First-principles data

Bi1 Nb1 O4 (Cmc2$_{1}$), +1% equibiaxial strain in (001) by r²SCAN → theoretical minimum direct energy gap 3.130 eV [measured: unstrained Bi1 Nb1 O4 (P-1): band gap 3.36 eV (powder, diffuse reflectance)]
Al1 Ga5 N6 (Cmmm), +1% equibiaxial strain in (001) by HISS → theoretical minimum direct energy gap 3.117 eV
Ca1 H4 Pt1 (Immm) by MS2 → theoretical minimum direct energy gap 1.647 eV
Al2 C1 N1 O1 Sc1 (R$\bar{3}$m) by GW (G0W0 from r²SCAN) → theoretical minimum direct energy gap 2.622 eV
I6 Li1 Mg2 Na1 (Cm) by r²SCAN0 → theoretical minimum direct energy gap 5.383 eV
Ag1 In1 S5 Zn3 (P1) by r²SCAN0 → theoretical minimum direct energy gap 3.429 eV
Au2 Bi2 O2 S1 Se1 (P4mm), fixed Ag$_{2}$Bi$_{2}$O$_{2}$SSe cell by HSE06+D3(BJ) → theoretical minimum direct energy gap 1.140 eV
Mg4 S1 Se1 Te2 (Cm) by HSEsol → theoretical minimum direct energy gap 2.406 eV, shear modulus (VRH average) 15.30 GPa, E$_{VRH}$ 41.22 GPa, Poisson's ratio (Voigt–Reuss–Hill average) 0.347, longitudinal wave speed c$_{L}$ in a polycrystal 4.381 km s⁻¹, polycrystalline shear wave velocity 2.120 km s⁻¹
F2 O6 P2 Ti1 (P$\bar{3}$m1), +1.5% equibiaxial strain in (0001) by DD-RSH-CAM → theoretical minimum direct energy gap 6.515 eV
Cd3 S1 Se3 Te1 Zn2 (Cm), uniaxially strained by +1% along [010] by HSE → theoretical minimum direct energy gap 1.370 eV, ΔE vs. the undeformed cell 0.461 meV atom⁻¹, applied uniaxial stress (σ > 0 for tension) 0.549 GPa
MgHgZn2Se4 (P-4m2), -4.5% biaxial strain in the (001) plane, other dimensions held by r²SCAN → theoretical minimum direct energy gap 1.413 eV
O4 Sc1 Ta1 (I$\bar{4}$m2) by GGA-PBEsol → theoretical minimum direct energy gap 3.015 eV
Lu3GaC2F4 (Cm) by HSE → theoretical minimum direct energy gap 2.685 eV
Au1 Cl1 Rb2 (R$\bar{3}$m) by r²SCAN → theoretical minimum direct energy gap 3.350 eV
Hg1 Sc2 Se4 (P$\bar{4}$2m) by revTPSS → theoretical minimum direct energy gap 1.339 eV
ordered In$_{0.5}$Ga$_{0.5}$As (R3m), fixed InGaP$_{2}$ cell by HSE03 → theoretical minimum direct energy gap 0.980 eV [measured: unstrained In0.5Ga0.5As (alloy, F-43m): band gap 0.81 eV]
Ge1 S2 (Ibam), fixed SiS$_{2}$ cell by HSE06+D3 → theoretical minimum direct energy gap 3.506 eV
Cu1 O1 S1 Y1 (P4/nmm), at 5 gigapascals by GLLB-SC → theoretical minimum direct energy gap 3.607 eV
pyrochlore Cd$_{2}$Ta$_{2}$O$_{7}$ by HSE → theoretical minimum direct energy gap 4.088 eV
Ca6 S5 Se1 (C2/m), uniaxially strained by -2% along [100] by HISS → theoretical minimum direct energy gap 4.372 eV
Ba2 Bi1 Nb1 O6 (C2/m), uniaxially strained by -0.8% along [001] by revM06 → theoretical minimum direct energy gap 5.014 eV [measured: Ba2 Bi1 Nb1 O6 (double perovskite, R-3): smallest direct gap 3.24 eV (film, UV-vis transmission and reflection)]
Ag1 B1 Hg2 Se4 (I$\bar{4}$), -0.8% equibiaxial strain in (001) by HSE → theoretical minimum direct energy gap 0.685 eV, ΔE vs. the undeformed cell 0.648 meV atom⁻¹, direction-averaged in-plane stress σ$_{ip}$ (positive for tension) -0.545 GPa
KPN2 (Fd-3m) by vdW-DF-cx → theoretical minimum direct energy gap 2.236 eV
Cd5 Mg1 Se2 Te4 (P3m1) by LC-ωPBE → theoretical minimum direct energy gap 5.674 eV